We ran SevenNet-0 (machine-learned potential) on FeCr2S4 (C2/m) (-0.8% biaxial strain in the (001) plane) and found that its average volume per atom is 14 Å3/atom. In the lab, unstrained FeCr2S4 (Fd-3m) shows a volume of 17.85 Å³/atom (diffraction).